DFT results

- Ca₄Sn₃GeN₈ (space group R-3m, #166), neutral He interstitial, 32-atom supercell: r²SCAN computed widest DOS gap near the Fermi level EF 1.999 eV, computed energy separation between the highest filled and lowest empty states 1.999 eV
- Cd₇STe₆ (space group R3m, #160), neutral Te vacancy (site 5 of 6), 42-atom supercell: PBEsol computed widest DOS gap near the Fermi level EF 0.695 eV, computed energy separation between the highest filled and lowest empty states 0.695 eV
- W2SSeTe2 (space group P3m1), neutral W-on-Te antisite (site 2 of 2), 24-atom cell: LDA computed widest DOS gap near the Fermi level EF 0.350 eV, computed energy separation between the highest filled and lowest empty states 0.000 eV
- Ca₃Al₂P₄ (space group C2/c, #15): N12 computed widest DOS gap near the Fermi level EF 1.248 eV, computed energy separation between the highest filled and lowest empty states 1.248 eV
- Fr2AgInCl6 (space group Fm-3m): RS-DDH computed widest DOS gap near the Fermi level EF 3.454 eV, computed energy separation between the highest filled and lowest empty states 3.454 eV
- ScIn2AlN4 (space group R-3m): PBEsol computed widest DOS gap near the Fermi level EF 1.690 eV, computed energy separation between the highest filled and lowest empty states 1.690 eV
- TaIrSi (space group F-43m): GW (G0W0@HSE06) computed widest DOS gap near the Fermi level EF 1.392 eV, computed energy separation between the highest filled and lowest empty states 1.392 eV
- Na₂HSI (space group P2₁/m, #11): HSE06 computed widest DOS gap near the Fermi level EF 4.539 eV, computed energy separation between the highest filled and lowest empty states 4.539 eV
- KGaSe₂ (space group C2/c, #15): DD-PBE0 computed widest DOS gap near the Fermi level EF 4.035 eV, computed energy separation between the highest filled and lowest empty states 4.035 eV
- GaAlS₃, 2D sheet: HSE06 computed widest DOS gap near the Fermi level EF 3.956 eV, computed energy separation between the highest filled and lowest empty states 3.956 eV
- Cs₂ThBr₅I (space group I4mm, #107): r²SCAN computed widest DOS gap near the Fermi level EF 4.030 eV, computed energy separation between the highest filled and lowest empty states 4.030 eV
- Ba₂LaNbO₆ (space group C2/m, #12), Pb substitutional on Nb, on 1 of 4 sublattice sites: r²SCAN+rVV10 computed widest DOS gap near the Fermi level EF 3.188 eV, computed energy separation between the highest filled and lowest empty states 0.000 eV
- Sc2MnTeO8 (space group Cmmm), neutral O vacancy (next to 1 Mn and 2 Sc), 24-atom cell: DD-PBE0 computed widest DOS gap near the Fermi level EF 2.454 eV, computed energy separation between the highest filled and lowest empty states 2.454 eV, net μ_spin per cell 8 μB, largest on-site spin moment 3.432 μB
- stannite Cu₂CdSiTe₄ (space group I-42m, #121), Bi substitutional on Te, on 1 of 16 sublattice sites: HSE06 computed widest DOS gap near the Fermi level EF 0.712 eV, computed energy separation between the highest filled and lowest empty states 0.000 eV
- BeGaAlSe₄ (space group I-4, #82), neutral Be vacancy, 56-atom supercell: HSE06 computed widest DOS gap near the Fermi level EF 1.480 eV, computed energy separation between the highest filled and lowest empty states 1.480 eV
- β-InSe (space group P6₃/mmc, #194), Au substitutional on In, on 1 of 16 sublattice sites: HSE06+D3(BJ) computed widest DOS gap near the Fermi level EF 0.547 eV, computed energy separation between the highest filled and lowest empty states 0.427 eV [experiment: undoped InSe (P63/mmc): band gap = 1.28 eV]
- Sr5Cu2O8 (space group I4/mmm), neutral Sr vacancy (site 2 of 2), 45-atom cell: DD-RSH-CAM (remark: doubtful) computed widest DOS gap near the Fermi level EF 1.376 eV
- Hf2TiS5Se, Sb substituting for Hf (next to 6 S) in a sheet, 25% Sb: sX-LDA (remark: doubtful: the k-mesh, or the interpolation on it, may be too coarse) computed widest DOS gap near the Fermi level EF 0.457 eV, net μ_spin per cell 0.000 μB, largest on-site spin moment 0.000 μB
- BaCaPb (space group Pnma), Sn substituting for Pb, 1 in 8: HSE06 computed widest DOS gap near the Fermi level EF 0.738 eV, computed energy separation between the highest filled and lowest empty states 0.738 eV
- orthorhombic ZnSiN₂, Pb substitutional on Si, on 1 of 8 sublattice sites: r²SCAN (remark: doubtful: the cell isn't fully relaxed) computed widest DOS gap near the Fermi level EF 2.642 eV, computed energy separation between the highest filled and lowest empty states 2.642 eV
- CsAgTeS₃ (space group P2₁/c, #14), Cd substitutional on Ag, on 1 of 4 sublattice sites: HSE06 (remark: doubtful) computed widest DOS gap near the Fermi level EF 1.790 eV, net μ_spin per cell 1 μB [experiment: undoped CsAgTeS3 (β-KAgTeS3 type): band gap = 2.4 eV]
- Al₂TaNbO₈ (space group Cm, #8), neutral O vacancy (site 6 of 8), 36-atom supercell: PBEsol computed widest DOS gap near the Fermi level EF 2.826 eV, computed energy separation between the highest filled and lowest empty states 0.455 eV
- NaLi₂LaP₂ (space group P-3m1, #164), Hg substitutional on Li, on 1 of 18 sublattice sites: r²SCAN+D3(BJ) computed widest DOS gap near the Fermi level EF 0.990 eV, computed energy separation between the highest filled and lowest empty states 0.000 eV
- MgCd2ZnTe4 (space group Pmm2), Be substituting for Mg, 1 in 4: MN15 computed widest DOS gap near the Fermi level EF 2.853 eV, computed energy separation between the highest filled and lowest empty states 2.853 eV